Simulation summary

HSE06@PBE gives SnSSe (I212121) a calculated E$_g$ of 2.46 eV. As measured, SnSSe (alloy, P-3m1) has a band gap of 1.59 eV (nanostructure, diffuse reflectance).
SevenNet-l3i5 (machine-learned potential) gives a sheet of PSb$_5$ (remark: doubtful: it relaxed to a cell whose proportions differ from the given one's by over 8%) a heat of formation of 0.09 eV atom⁻¹.
BLYP gives tetragonal PdRu$_3$V$_8$ (P4/mmm, tetragonal) a density of states within about 0.4 eV of the Fermi energy of 1.042 states/eV per atom, a spin polarisation in the vicinity of the Fermi level of 0.79 % and a largest single-site spin moment (m$_{max}$) of 0.084 μB.
r²SCAN gives hexagonal CoGe$_2$Sc$_3$Sn$_3$ (P$\bar{6}$2m, hexagonal) a density of states within about 0.2 eV of the Fermi energy of 0.808 states/eV per atom.